First-principles data

Ta2CrIr in P4/mmm, tetragonal, biaxial ε_∥ = -2.4%, (001) plane by PET-OMAD-S (machine-learned potential) -> volume 14.9 Å³/atom
Te in P3_121, trigonal, uniaxial [0001] strain of +0.5% by r2SCAN -> volume 36.4 Å³/atom; vs experiment: unstrained Te (P3121): volume 33.94 Å³/atom (diffraction)